Bi3O4Cl (C2/c): theory against experiment

Band gap: calculated: r2SCAN0, on the r2SCAN structure 4.63 eV; r2SCAN 3.00 eV; HSE06+D3 3.58 eV; mBJ, on the r2SCAN structure 3.49 eV; PBE0 4.39 eV; rVV10 0.73 eV; HSE06 3.61 eV; revTPSS 2.36 eV; PBE 2.45 eV; LDA 0.69 eV; LAK, on the r2SCAN structure 3.16 eV; r2SCANh, on the r2SCAN structure 3.64 eV; BEEF-vdW 2.57 eV; HLE17, on the r2SCAN structure 3.27 eV | measured: 2.79 eV (optical gap, at an unstated temperature, on a powder); 3.16 eV (powder, optical absorption edge)
Volume: calculated: LDA 16.58 Å³/atom; PBE 19.9 Å³/atom; B3LYP 20.54 Å³/atom; vdW-DF2 20.88 Å³/atom; SCAN 18.77 Å³/atom; PBEsol 18.38 Å³/atom; HSE06+D3 18.11 Å³/atom; r2SCAN 19.09 Å³/atom; AM05 19.04 Å³/atom; r2SCAN+rVV10 18.51 Å³/atom; optB86b-vdW 18.65 Å³/atom; HSE06 19.37 Å³/atom; HSEsol 18.37 Å³/atom; PBE0 19.31 Å³/atom | measured: 18.66 Å³/atom (293 K, diffraction)